DFT results

Q: What does PBEsol give for orthorhombic CuIr4Ni3 (Pmm2)?
A: The V/N is 12.6 Å3/atom.

In experiments on CdO (Fm-3m), the volume is 12.94 Å³/atom (diffraction).
Q: What does r²SCAN+rVV10 give for monteponite (cadmium oxide)?
A: The V/N is 13.0 Å3/atom.

Task: estimate the SG4 result for Pd2Al (Pnma).
Answer: V/N 14.1 Å3/atom

Task: estimate the r²SCAN+D3(BJ) result for Y2Pd3ZnSi4 (P-4m2).
Answer: V/N 16.8 Å3/atom

Q: What does PBEsol give for Ti7CoCu8 (Pmm2) (-3% uniaxial strain along [001])?
A: The V/N is 13.4 Å3/atom.

Q: What does r2SCAN give for monoclinic AsCsCu (C2/m) (-0.5% (100) biaxial strain)?
A: The V/N is 31.2 Å3/atom.

Q: What does PET-MAD-S 1.6 (machine-learned potential) give for cubic F3GaNb (Pm-3m)?
A: The V/N is 15.4 Å3/atom.

Task: estimate the r2SCAN result for tetragonal As3AuCa2Cu4 (P-4m2) (+2.4% (001) biaxial strain).
Answer: V/N 18.1 Å3/atom

Task: estimate the SCAN result for cubic Ba2CdO6Se (Fm-3m).
Answer: V/N 13.7 Å3/atom

Task: estimate the r²SCAN-L result for tetragonal Au2InSb (P4/mmm).
Answer: V/N 23.6 Å3/atom

Task: estimate the r2SCAN result for hexagonal GaMn6Pb5Zr (P-6m2) (remark: not the ground state).
Answer: V/N 20.5 Å3/atom

Task: estimate the PBEsol result for Hf2InTe4 (P2/m) (+3% uniaxial strain along [010]).
Answer: V/N 32.2 Å3/atom

Q: What does rev-vdW-DF2 give for monoclinic BBrClI (P2_1/m) (-1% (010) biaxial strain)?
A: The V/N is 31.4 Å3/atom.

Task: estimate the MACE-MPA-0 (machine-learned potential) result for trigonal HfN2O8Pb (P-3).
Answer: V/N 12.2 Å3/atom

Task: estimate the PBEsol result for monoclinic ordered MgMnS1.5Se0.5 (C2/m).
Answer: V/N 17.4 Å3/atom

Experimentally, unstrained CuAlO2 (R-3m) has a volume of 10.04 Å³/atom (diffraction).
Q: What does PET-MAD-S 1.6 (machine-learned potential) give for 3R-copper aluminum oxide (+1% [0001] uniaxial strain)?
A: The V/N is 10.0 Å3/atom.

Q: What does r2SCAN give for rhombohedral La2NiO6V (R-3) (at a pressure of 1.5 GPa)?
A: The V/N is 11.7 Å3/atom.

Q: What does r2SCAN give for tetragonal CoPtSi (P4/nmm) (-2.25% [001] uniaxial strain)?
A: The V/N is 12.5 Å3/atom.

Q: What does r2SCAN give for TaMoCN (P3m1) (-0.5% biaxial strain in the (0001) plane)?
A: The V/N is 10.6 Å3/atom.

Experimentally, unstrained Ni2Si2Zr (I4/mmm) has a volume of 13.61 Å³/atom (diffraction).
Q: What does HSE06 give for tetragonal Ni2Si2Zr (I4/mmm) (+2% (001) biaxial strain)?
A: The V/N is 13.7 Å3/atom.

Q: What does r2SCAN give for AuBiTe (C2/c)?
A: The V/N is 29.6 Å3/atom.

Task: estimate the r2SCAN result for rhombohedral tin carbide (R-3m).
Answer: V/N 16.7 Å3/atom

Task: estimate the PBEsol result for tetragonal AlFeGa (I4mm) (at a pressure of 2 GPa).
Answer: V/N 12.3 Å3/atom

Task: estimate the AM05 result for rhombohedral ordered PbS0.2Te0.8 (R-3m).
Answer: V/N 32.1 Å3/atom